NaZrPd6 (P4/mmm) by DFT (r2SCAN) → cell volume per atom 15.9 Å^3/atom
Mn3Si (P42/n) by DFT (r2SCAN) → cell volume per atom 13.8 Å^3/atom; vs expt.: Mn3Si (Fm-3m): volume = 11.67 Å³/atom (diffraction)
Ca15Eu(O2)16 (Cm) by DFT (r2SCAN) → cell volume per atom 12.1 Å^3/atom
trigonal MnSiTe3 (#163) by DFT (r2SCAN) → cell volume per atom 28.7 Å^3/atom
Ba3Ir4Zn4 (I-43m) by DFT (r2SCAN) → cell volume per atom 22.4 Å^3/atom
tetragonal BaTeSe2 (#113) by r2SCAN+rVV10 → cell volume per atom 29.6 Å^3/atom
triclinic Zn2Sn3Ta2O13 (#2) by DFT (r2SCAN) → cell volume per atom 11.8 Å^3/atom
tetragonal La2OsC (#127) by DFT (r2SCAN) → cell volume per atom 26.5 Å^3/atom
triclinic LiCu15Zn8Sn8OTe7Se24 (#1) by HSEsol → cell volume per atom 23.7 Å^3/atom
hexagonal Li2Zr3Sn3N (#193) by DFT (r2SCAN) → cell volume per atom 18.6 Å^3/atom
triclinic AlRhBr2Cl4 (#2) by r2SCAN+rVV10 → cell volume per atom 25.7 Å^3/atom
As7I3 (P-3) by r2SCAN+rVV10 → cell volume per atom 31.9 Å^3/atom
rhombohedral In2Ti4N3 (#166), no spin by DFT (r2SCAN) → cell volume per atom 13.2 Å^3/atom
rhombohedral Pa3AsN4 (#166) by DFT (r2SCAN) → cell volume per atom 16.3 Å^3/atom
rhombohedral rubidium metaborate (#167) by DFT (r2SCAN) → cell volume per atom 16.1 Å^3/atom; vs expt.: volume = 16.12 Å³/atom (293 K, diffraction)
rhombohedral Si4N5 (#148) by DFT (r2SCAN) → cell volume per atom 11.5 Å^3/atom